Computed values

formula, space group, system, functional, result, measured
HfTi2SiO8, C2/m, -, PBEsol, computed lowest direct bandgap 1.883 eV, -
rutile MnF2, No. 136, -, PBE0, computed lowest direct bandgap 5.673 eV; largest on-site spin moment 4.632 μ_B, "band gap 9.0 eV (rutile), ordered moment 5 μB (rutile, for Mn)"
K2Na2GeSe4, No. 70, -, PBEsol, computed lowest direct bandgap 1.399 eV, -
AgTaO3, No. 167, uniaxially strained by -0.75% along [0001], HSE06, computed lowest direct bandgap 3.322 eV, -
SnSiO4, P2, at 1.5 GPa, r2SCAN, computed lowest direct bandgap 2.857 eV, -
tetragonal PbTiO3, P4mm, -1% biaxial strain in the (001) plane, GW (G0W0 from LDA), computed lowest direct bandgap 4.279 eV, -
Ga4PAs3, No. 8, -, HSE06+D3(BJ), computed lowest direct bandgap 1.353 eV, "Ga4PAs3 (alloy, F-43m): band gap 1.72 eV (film, photoluminescence)"
Nb2O5, No. 25, -1% equibiaxial strain in (010), LDA, computed lowest direct bandgap 2.008 eV, "unstrained Nb2O5 (orthorhombic, Pbam): band gap 3.5 eV"